First-principles data

LaCa₂NaO₄ [P2/m, monoclinic] by r2SCAN => volume 14.7 Å³ per atom
CuBiS₂ [Pm, monoclinic] by r2SCAN => volume 22.4 Å³ per atom; vs experimental value: CuBiS2 (Pnma): volume = 21.85 Å³/atom (diffraction)
Y₆La₅Ca [C2/m, monoclinic] by r2SCAN => volume 36.0 Å³ per atom
Li₅BS₄ [Pmmn, orthorhombic] by r2SCAN => volume 16.1 Å³ per atom
Li4PdCrO6 [C2] by r2SCAN => volume 8.7 Å³ per atom
ZnLa₅Se₄ [I4/m, tetragonal] by r²SCAN+rVV10 => volume 28.5 Å³ per atom
InBO₂ [P4₁, tetragonal] by r2SCAN => volume 15.2 Å³ per atom
Rb₉O₂ [P2₁/m, monoclinic] by r²SCAN+rVV10 => volume 59.5 Å³ per atom; vs experimental value: volume = 60.22 Å³/atom (diffraction)
Au₂RuY₅ [Pbam, orthorhombic] by r2SCAN => volume 25.1 Å³ per atom
Cu₉Co₄Zr₁₁ [Cmmm, orthorhombic] by r2SCAN => volume 16.5 Å³ per atom
BaPt2Ge2 [Cmcm] by r2SCAN => volume 23.1 Å³ per atom
InTiHf₂ [P4/mmm, tetragonal] by r2SCAN => volume 20.9 Å³ per atom
Fe [R-3m] by r2SCAN => volume 12.2 Å³ per atom; vs experimental value: Fe (Im-3m): volume = 11.73 Å³/atom (diffraction)
Gd₂O₆Se [I4̄2m, tetragonal] by r2SCAN => volume 14.0 Å³ per atom
CuAgNaBr₅ [C2/c, monoclinic] by r²SCAN+U+rVV10 => volume 27.9 Å³ per atom
PbPdCa [Pnma, orthorhombic] by r2SCAN => volume 23.8 Å³ per atom; vs experimental value: PbPdCa (P-62m): volume = 23.00 Å³/atom (diffraction)
PbSr₂Ge₂ [Cmmm, orthorhombic] by r2SCAN => volume 29.1 Å³ per atom
In₃IrRhTi₃ [P6̄, hexagonal] by r2SCAN => volume 17.6 Å³ per atom
Ga₂Mn₂Mg [P4/mbm, tetragonal] by r2SCAN => volume 15.8 Å³ per atom
Y₄NBr₃Cl₂ [C2/m, monoclinic] by r²SCAN+rVV10 => volume 24.0 Å³ per atom
Zn₇Mg₂ [R3̄m, rhombohedral] by r2SCAN => volume 15.9 Å³ per atom
silver tetrafluoroborate (AgBF₄) [Cmcm, orthorhombic] by r2SCAN => volume 13.3 Å³ per atom; vs experimental value: AgBF4 (Pnma): volume = 12.09 Å³/atom (diffraction)
Co₉Zr₂Y [R3̄m, rhombohedral] by r2SCAN => volume 13.8 Å³ per atom
RuRbCs₂F₆ [Fm3̄m, cubic] by r2SCAN => volume 20.1 Å³ per atom
RhNiMgGe [F4̄3m, cubic] by r2SCAN => volume 13.3 Å³ per atom
SnIrLa₄ [P2₁/m, monoclinic] by r2SCAN => volume 32.6 Å³ per atom
Al₂In₃La₃ [Cmcm, orthorhombic] by r2SCAN => volume 27.8 Å³ per atom
Ra4CaMn2MoO12 [R3m] by r²SCAN+U => volume 15.0 Å³ per atom
Bi₂Te₇Cl₈ [P1̄, triclinic] by r²SCAN+rVV10 => volume 30.5 Å³ per atom; vs experimental value: volume = 30.56 Å³/atom (diffraction)
PbTl₆Cl₈ [R3̄, rhombohedral] by r²SCAN+rVV10 => volume 31.3 Å³ per atom
ordered Rb₀.₅Na₀.₅In₂ [P6/mmm, hexagonal] by r2SCAN => volume 32.2 Å³ per atom
Nd4N2Te3 [Pnma] by r²SCAN+rVV10 => volume 27.2 Å³ per atom